DFT results

| Compound | Symmetry | System | Theory | Theoretical energy gap [eV] | expt. |
|---|---|---|---|---|---|
| orthorhombic LaYO3 | Pnma | -1.2% biaxial strain in the (001) plane | evGW0@PBEsol | 8.1 | - |
| tin iron iodide SnFe2I6 | C2/m | - | hybrid DFT (HSE06) | 2.3 | - |
| alpha-Ge3N4 | - | +3.6% (11-20) biaxial strain, out-of-plane dimension fixed | DFT-LDA | 1.6 | - |
| Al4CO4 | Cmc21 | +2% uniaxial strain along [010] | DFT (PBEsol) | 3.8 | - |
| hexagonal Ga2S3 | - | +1% biaxial strain parallel to (0001) | hybrid DFT (HSE06) | 2.9 | unstrained Ga2S3 (α, monoclinic, Cc): optical gap 3.44 eV |
| Bi2STeBr2 | P3m1 | - | DD-RSH-CAM | 1.8 | - |
| rutile GeO2 | P42/mnm | -0.75% biaxial strain in the (110) plane | hybrid DFT (HSE06) | 3.9 | unstrained GeO2 (rutile, P42/mnm): band gap 4.68 eV (10 K, optical absorption) |
| CaPtTe | I41md | - | r²SCAN+SOC | 0.0 | - |